TiGaCl₆ (R3), 2D sheet, N = 2 layers by HSE → conduction band minimum below the vacuum level 4.87 eV
ordered MgS₀.₂₅Se₀.₇₅ (P6̄m2), (112̄0) face, 8.9 Å thick film by r²SCAN → conduction band minimum below the vacuum level 2.78 eV
ordered In₀.₅Ga₀.₅Te (P6₃mc), 2D sheet, N = 3 layers by DFT-LDA (remark: doubtful) → conduction band minimum below the vacuum level 4.37 eV
GaAl₂As₃ (Imm2), (100) face, 8.1 Å thick film by HSE06@PBE → conduction band minimum below the vacuum level 3.81 eV
BiSbSe2Te (R3m), sheet, 3 layers by HSE06@PBE → conduction band minimum below the vacuum level 4.56 eV
InGaAlP₃ (Cm), (010) face, 4.0 Å thick film by LAK → conduction band minimum below the vacuum level 3.54 eV
ordered Hf₀.₅Ti₀.₅O₂ (P2₁/m), (010) face, 5.5 Å thick film by LDA+U → conduction band minimum below the vacuum level 3.71 eV
zinc blende ZnS, (110) face, 9.5 Å thick film by PBEsol+D3 → conduction band minimum below the vacuum level 3.65 eV [measured: electron affinity = 3.8 eV ((110) face, photoemission ionisation energy minus band gap)]
wurtzite BP, (101̄0) face, 8.3 Å thick film by GGA-PBEsol → conduction band minimum below the vacuum level 4.52 eV
Sb2Se3, Ge substituting for Sb (6-fold site) in a sheet, 6.25% Ge by GGA-PBEsol → conduction band minimum below the vacuum level 5.08 eV
ZrSnS₄, film, in (110) orientation,, thickness ≈ 8 Å, indexed as {100} in the underlying cubic cell, Se substituted for the outermost S by GGA-PBE → conduction band minimum below the vacuum level 5.13 eV
WSSe (Pm), 2D sheet, 1L nanosheet by PBE0@PBE (remark: doubtful) → conduction band minimum below the vacuum level 2.62 eV
wurtzite BeSe (P63mc), (11-20) surface, 7.3 Å film by GGA-PBE → conduction band minimum below the vacuum level 2.97 eV
SnBiSbTe₄ (R3m), 2D sheet, 1L nanosheet by HSE06@PBE (remark: doubtful) → conduction band minimum below the vacuum level 4.19 eV
SnO₂, film, in (001) orientation,, about 8 Å thick, with germanium in place of the outermost tin by GGA-PBE → conduction band minimum below the vacuum level 6.86 eV
ordered HgS₀.₂Te₀.₈ (Imm2), (100) face, 4.5 Å thick film by GGA-PBEsol → conduction band minimum below the vacuum level 3.81 eV
AlInO₃ (P6₃/mmc), (101̄0) face, 5.7 Å thick film by rev-vdW-DF2 → conduction band minimum below the vacuum level 4.68 eV
tetragonal GeO₂, (100) face, 6.6 Å thick film by PBE+D3 → conduction band minimum below the vacuum level 6.14 eV
Ga₃Te₂Se (Cm), 2D sheet, 1L nanosheet by DFT-LDA (remark: doubtful) → conduction band minimum below the vacuum level 3.96 eV
TiGeO₄ (P4̄2₁m), (001) face, 5.9 Å thick film by GGA-PBE → conduction band minimum below the vacuum level 4.92 eV
ordered WSe₁.₅S₀.₅ (Cm), 2D sheet, N = 2 layers by DFT-LDA (remark: doubtful) → conduction band minimum below the vacuum level 4.01 eV
rutile-type SiO₂, (100) face, 8.4 Å thick film by WC → conduction band minimum below the vacuum level 3.89 eV [measured: SiO2 (phase not stated): electron affinity = 0.9 eV]
Cu₂WS₂Se₂ (Fmm2), 2D sheet, N = 2 layers by rSCAN (remark: doubtful) → conduction band minimum below the vacuum level 4.03 eV
HfO2 (P42/nmc), (100) surface, 7.1 Å film by GGA-PBE → conduction band minimum below the vacuum level 1.89 eV [measured: HfO2 (phase not stated): electron affinity = 2.7 eV]
CaMgH₄ (P2₁/m), (001) face, 12.0 Å thick film by GGA-PBE → conduction band minimum below the vacuum level 2.16 eV
YSc₂In₂N₅ (Imm2), (010) face, 9.4 Å thick film by GGA-PBE → conduction band minimum below the vacuum level 2.57 eV
ordered Sn₀.₅Ge₀.₅O₂ (P2₁/c), (010) face, 7.0 Å thick film by revPBE → conduction band minimum below the vacuum level 6.36 eV
BiSbTe₃ (C2/m), 2D sheet, 1L nanosheet by PBE+D3(BJ) → conduction band minimum below the vacuum level 4.24 eV
InGaAlAs3, (010) film, about 10 Å thick ({100} on the underlying tetragonal axes), with P for the outermost As by GGA-PBE → conduction band minimum below the vacuum level 4.28 eV
InSb, film, in (110) orientation,, about 9 Å thick, with arsenic in place of the outermost antimony by PBEsol+D3 → conduction band minimum below the vacuum level 4.10 eV
InAl₂As₃ (P3m1), (112̄0) face, 4.1 Å thick film by r²SCAN → conduction band minimum below the vacuum level 3.57 eV
InGaSeTe (Cm), sheet, 1 layer by DFT-LDA → conduction band minimum below the vacuum level 4.50 eV